Calculated properties

| crystal | space group | system | theory | mean atomic volume [A^3/atom] | lab value |
|---|---|---|---|---|---|
| rhombohedral YTa3Al8 | R3m | - | hybrid DFT (HSE06) | 16.6 | - |
| tetragonal MgFePt2 | P4/mmm | - | DFT (r2SCAN) | 14.7 | - |
| orthorhombic LaCuGa2Al | Imm2 | - | SevenNet-l3i5 (machine-learned potential) | 19.4 | - |
| orthorhombic Ag3Al5 | Amm2 | - | MACE-MPA-0 (machine-learned potential) | 16.7 | - |
| rhombohedral MoGeO2 | R-3m | -1% uniaxial strain along [11-20] | HSE12s | 11.3 | - |
| V3PtGeSi3 | P4mm | - | hybrid DFT (HSE06) | 13.3 | - |
| tetragonal Ge5Sn | I-4m2 | - | PET-OMAD-S (machine-learned potential) | 24.7 | - |
| tetragonal TiC | I4/mmm | - | DFT (LDA) | 9.6 | TiC (Fm-3m): volume 10.13 Å³/atom (diffraction) |